[DFT (r2SCAN)] rock-salt CaO, (110) in-plane biaxial strain of -1%: volume = 13.7 Å^3/atom [measured: unstrained CaO (Fm-3m): volume = 13.94 Å³/atom (298 K, diffraction)]